How well do first-principles methods describe LaCrGe3 (P63/mmc)?

Lattice constant c
- lab: 5.765 Å (polycrystal, 295 K, powder X-ray diffraction)
- lab: 5.745 Å (295 K, neutron powder diffraction)
- lab: 5.752 Å (hexagonal perovskite, 5 K, neutron powder diffraction)
- calculated, PBEsol: 5.652 Å
- calculated, PBE: 5.756 Å

Volume
- lab: 19.20 Å³/atom (295 K, diffraction)
- calculated, r2SCAN: 19.83 Å³/atom
- calculated, SevenNet-0 (machine-learned potential): 19.27 Å³/atom
- calculated, WC: 18.51 Å³/atom
- calculated, PBE: 19.23 Å³/atom
- calculated, MACE-MPA-0 (machine-learned potential): 19.16 Å³/atom
- calculated, PBEsol: 18.37 Å³/atom
- calculated, PET-OMat-S (machine-learned potential): 19.27 Å³/atom
- calculated, CHGNet 0.3.0 (machine-learned potential): 19.16 Å³/atom

Band gap
- lab: 0 eV (hexagonal, metallic, no gap)
- calculated, SCAN: 0.00 eV
- calculated, optB88-vdW: 0.00 eV
- calculated, WC: 0.00 eV
- calculated, PBE: 0.00 eV
- calculated, revPBE: 0.00 eV
- calculated, r2SCAN: 0.00 eV
- calculated, LDA: 0.00 eV
- calculated, vdW-DF-cx: 0.00 eV
- calculated, r2SCAN+rVV10: 0.00 eV
- calculated, PW91: 0.00 eV
- calculated, PBEsol: 0.00 eV